DFT results

- Mg2LaPd (Cmcm): PET-MAD-S 1.6 (machine-learned potential) volume 23.7 Å³/atom
- BaSrCl4(11-20) surface (R-3m), film thickness 5.0 Å: HSE06 electron affinity 1.40 eV
- CaCuAu3Al8 (C2/m): PBEsol volume 16.7 Å³/atom
- YbHBr (P4/nmm): HSE06 elastic constant C44 4.72 GPa, Poisson's ratio (Hill average) 0.177, longitudinal speed of sound in a polycrystal 2.066 km/s, transverse speed of sound in a polycrystal 1.294 km/s, elastic Debye temperature 152.5 K
- Ba2AuAg3Sn4 (P-4m2), Pd substituting for Au, 1 in 4: r²SCAN density of states within about 0.4 eV of the Fermi level 0.465 states/eV per atom
- MgCdHf2Bi2 (Cmcm): PBEsol formation energy -0.19 eV/atom
- Ti2TaNbC4 (Pmmm), neutral C vacancy (next to 2 Ta and 4 Ti), 32-atom cell, from the pure elements: HSE06 (remark: doubtful: it includes the strain energy of another functional's geometry) formation energy 0.86 eV
- ScZn2 (P-62m), neutral point defect V_Sc, simulation box of 27 atoms: r²SCAN mean outward shift of the defect site's first shell of neighbours -0.106 Å, largest shift of a host atom 0.352 Å
- Y3AuZn2 (P-3m1), Cd substituting for Au, 1 in 6: r2SCAN+rVV10 density of states within about 0.4 eV of the Fermi level 0.673 states/eV per atom
- BaSrGe2(010) surface (Pmc2_1), film thickness 18.8 Å: HSE06 work function 2.48 eV
- TbCuSb2(100) surface (P4/nmm), film thickness 4.3 Å: PBEsol mean distance to the nearest neighbour 2.741 Å, distance between the film's outermost nuclei 3.307 Å, shortest distance between two atoms 2.576 Å
- Cs2KNaAu2As2 (Pm): AM05 (remark: doubtful: it includes the strain energy of another functional's geometry) formation energy -0.47 eV/atom
- InGa3N4 (P-4m2), C substituting for N (next to 2 Ga and 2 In), 1 in 16: WC calculated widest gap near the Fermi level 0.627 eV, calculated gap between filled and empty levels 0.000 eV; vs measured: In0.25Ga0.75N (alloy, wurtzite, P63mc): band gap 2.71 eV (film, spectroscopic ellipsometry)
- RuIr2Co2(10-10) surface (P-3m1), film thickness 9.2 Å: r²SCAN density of states within about 0.2 eV of the Fermi level 1.045 states/eV per atom, spin polarisation near the Fermi level -17.94 %, largest spin moment on one atom 2.119 μB
- Y3Ir(100) surface (Pnma), film thickness 10.7 Å: r²SCAN mean distance to the nearest neighbour 2.763 Å, distance between the film's outermost nuclei 9.951 Å, shortest distance between two atoms 2.614 Å
- Mg4Au3Cu(11-20) surface (R-3m), film thickness 11.4 Å: PBEsol surface energy 0.99 J/m2